{"compound": "AlB2-type TiB₂", "system": "-3% biaxial strain in the (11-20) plane, other dimensions held", "method": "revPBE", "density of states N(E) averaged over approximately E_F ± 0.2 eV [states/eV per atom]": 0.112}
{"compound": "SrHfZn₂ intermetallic", "space_group": "P4/mmm", "system": "-2% uniaxial strain along [001]", "method": "SevenNet-0 (machine-learned potential)", "strain energy [meV/atom]": 1.099, "longitudinal stress in uniaxial tension (+) or compression (−) [GPa]": -0.744}
{"compound": "NiCu₅ intermetallic", "space_group": "C2/m", "system": "-1.5% biaxial strain in the (001) plane", "method": "PBEsol", "volume [Å^3/atom]": 10.9}
{"compound": "LaGdCr₂O₆ (lanthanum gadolinium chromium oxide)", "space_group": "P4/mmm", "method": "PBE+U", "volume [Å^3/atom]": 11.8}
{"compound": "Al₂SeS", "space_group": "P6̄m2", "method": "LDA", "orientationally averaged effective hole mass (harmonic average) [m_0]": 0.466, "G_Hill [GPa]": 19.66, "E_Hill [GPa]": 49.40, "C11 [GPa]": 108.2, "C12 [GPa]": 28.09}
{"compound": "HfSi (hafnium silicide)", "space_group": "Cmmm", "experiment": "HfSi (FeB type, Pnma): density 10.27 g/cm³", "method": "PBE", "D_calc [g/cc]": 9.704, "average nearest-neighbor distance ⟨d_NN⟩ [Å]": 2.720, "a-axis length [Å]": 3.896, "unit-cell edge length b [Å]": 4.780, "cell parameter along the c axis [Å]": 3.796, "average distance from the Hf site to its 12 nearest neighbors [Å]": 2.952}
{"compound": "Ga₂TeS", "space_group": "P4/mmm", "method": "PBEsol", "lowest zone-centre optic mode frequency (negative when imaginary) [1/cm]": -128.4}
{"compound": "Sc₂YAl₂N₅ (scandium yttrium aluminum nitride)", "space_group": "C2/m", "method": "PET-MAD-S 1.6+D3(BJ) (machine-learned potential)", "lowest zone-centre optic mode frequency (negative when imaginary) [1/cm]": -110.1}
{"compound": "Ag", "space_group": "Fm3̄m", "experiment": "volume 16.87 Å³/atom (diffraction)", "method": "PET-OMAD-S (machine-learned potential)", "volume [Å^3/atom]": 16.6}
{"compound": "AlN (aluminum nitride)", "space_group": "P6̄m2", "experiment": "AlN (F-43m): smallest direct gap 5.93 eV (film, spectroscopic ellipsometry)", "method": "r²SCAN0", "calculated lowest direct bandgap [eV]": 4.006}
{"compound": "Cu₂CdTiTe₄ (copper cadmium titanium telluride)", "space_group": "I4̄2m", "system": "+1% uniaxial strain along [110]", "method": "PBE", "volume [Å^3/atom]": 29.7}
{"compound": "Cs2Sn2Cl3Br3", "space_group": "P-4m2", "system": "+3.6% uniaxial strain along [100]", "method": "PBE", "volume [Å^3/atom]": 39.6}
{"compound": "InAlAsSb", "space_group": "Pmm2", "system": "+1.2% biaxial strain in the (001) plane", "method": "PBE", "remark": "without LO-TO splitting", "maximum zone-center phonon frequency (no LO-TO splitting) [1/cm]": 310}
{"compound": "W4GeSi7", "space_group": "Amm2", "system": "at 2 GPa", "method": "SCAN", "density of states N(E) averaged over approximately E_F ± 0.4 eV [states/eV per atom]": 0.099}
{"compound": "AlZrCN", "space_group": "P4/mmm", "system": "-0.75% biaxial strain in the (001) plane", "method": "PBE", "lowest zone-centre optic mode frequency (negative when imaginary) [1/cm]": -70.86}
{"compound": "BiVO₄ (bismuth vanadium oxide)", "space_group": "Cmmm", "experiment": "BiVO4 (C2/c): bulk modulus 150 GPa", "method": "PET-MAD-S 1.6 (machine-learned potential)", "compression modulus [GPa]": 156}
{"compound": "Li7VO6", "space_group": "R3", "method": "PET-OMat-S (machine-learned potential)", "remark": "without LO-TO splitting", "maximum zone-center phonon frequency (no LO-TO splitting) [1/cm]": 684}
{"compound": "AgIn intermetallic", "space_group": "C2/m", "method": "r2SCAN", "density of states N(E) averaged over approximately E_F ± 0.2 eV [states/eV per atom]": 0.295, "⟨v_F⟩ [10⁵ m/s]": 12.50}
{"compound": "GeSi₅N₈", "space_group": "I4̄", "method": "PW91", "remark": "doubtful", "orientationally averaged effective hole mass (harmonic average) [m_0]": 1.335}
{"compound": "KBa4Bi3O", "space_group": "I4/mcm", "experiment": "volume 37.22 Å³/atom (293 K, diffraction)", "method": "PBE", "volume [Å^3/atom]": 39.0}
{"compound": "Hf₂TiRuN₄ (hafnium titanium ruthenium nitride)", "space_group": "Pmmm", "method": "PBE", "density of states N(E) averaged over approximately E_F ± 0.2 eV [states/eV per atom]": 0.484}
{"compound": "moschelite (HgI)", "space_group": "I4/mmm", "method": "LDA", "orientationally averaged effective hole mass (harmonic average) [m_0]": 0.357}
{"compound": "PtPdTe₄ (platinum palladium telluride)", "space_group": "C2/m", "system": "-1.6% biaxial strain in the (001) plane", "method": "optB88-vdW", "density of states N(E) averaged over approximately E_F ± 0.2 eV [states/eV per atom]": 0.443}
{"compound": "ZrCuSn₂ intermetallic", "space_group": "P4/nmm", "method": "PBE", "enthalpy of formation [eV/atom]": -0.33}
{"compound": "Rh2NiCu2Al5", "space_group": "C2/m", "system": "+1.6% uniaxial strain along [010]", "method": "PBEsol", "maximum distance from Rh to its first-shell neighbors [Å]": 3.007, "average transverse strain [%]": -0.389}
{"compound": "BaSnO₂Te", "space_group": "P4/mmm", "method": "PBE", "remark": "doubtful", "density of states N(E) averaged over approximately E_F ± 0.2 eV [states/eV per atom]": 0.258}
{"compound": "Li₂TaNbO₆ (lithium tantalum niobium oxide)", "space_group": "P4/mmm", "method": "mBJ", "remark": "doubtful", "orientationally averaged effective hole mass (harmonic average) [m_0]": 1.832}
{"compound": "Ti2NbN3", "space_group": "Immm", "system": "+1.5% biaxial strain in the (001) plane", "method": "r2SCAN", "maximum distance from Nb to its first-shell neighbors [Å]": 2.202, "lattice strain Δd/d_0 of the (001) planes [%]": -1.063}
{"compound": "ScAgS₂ (scandium silver sulfide)", "space_group": "R3m", "method": "HSE06", "calculated lowest direct bandgap [eV]": 3.065}
{"compound": "AgO₄I", "space_group": "I4̄2m", "system": "+1% biaxial strain in the (001) plane", "experiment": "unstrained AgO4I (I41/a): optical gap 1.69 eV (powder, direct, UV-vis diffuse reflectance)", "method": "SCAN", "calculated E_gap [eV]": 0.32}
{"compound": "RuNi₂Si₆ (ruthenium nickel silicide)", "space_group": "I4/mmm", "method": "r²SCAN+rVV10", "volume [Å^3/atom]": 13.5}
{"compound": "TaRe", "space_group": "Cmmm", "system": "+1% uniaxial strain along [010], other dimensions held", "method": "LDA", "average nearest-neighbor distance ⟨d_NN⟩ [Å]": 2.705, "minimum first-shell coordination distance d_min of Ta [Å]": 2.705, "maximum distance from Ta to its first-shell neighbors [Å]": 2.767}